Calculated properties

With r2SCANh, we obtain for Li3ZnAlS4 [C2221] a net magnetic moment of 0.00 μB per atom.
With r²SCAN, we obtain for LiGdSiTe4 [Pnma] a calculated band gap of 0.91 eV.
Calculations on TcO(SO4)·H2O [P-1] with r²SCAN yield a formation energy of -1.32 eV per atom.
With HSE06, we obtain for K4Lu6CdO12 [P2/m] a net magnetic moment of 0.00 μB per atom.
Calculations on Sc3V2Ni15 [R-3m] with PBE yield a calculated band gap of 0.00 eV.
Calculations on CdCl2-type cadmium dibromide with r2SCAN+D4 yield a calculated band gap of 3.46 eV. Experiment gives it a band gap of 4.47 eV.
Calculations on HgNi2SbTe2 [P63/mmc] with r²SCAN yield a density of 7.87 g/cm³, an energy above competing phases of 21 meV/atom, a cohesive energy of 3.01 eV/atom and a states at Fermi level of 0.40 per eV per atom.
Calculations on SnBr2 [C2/m] with rVV10 yield a density of 4.79 g/cm³. Experimentally, SnBr2 (Pnma) has a density of 4.92 g/cm³.
Calculations on Co2AlSi [Fm-3m] with r²SCAN yield a formation energy of -0.52 eV per atom.
With r²SCAN, we obtain for Ca6Sn5Si7O30 [P-1] an electronic permittivity by r2SCAN of 3.19.
With HSE06, we obtain for LiCuSe [P4/nmm] a calculated band gap of 2.02 eV.
With r2SCAN+U, we obtain for tetragonal V2O(PO4) a largest atomic moment of 1.92 μB and a size of the spin polarisation at Fermi level of 100 %. As measured, V2O(PO4) (C2/c) has an ordered moment of 1.4 μB (single crystal, for V, 4 K, single-crystal neutron diffraction).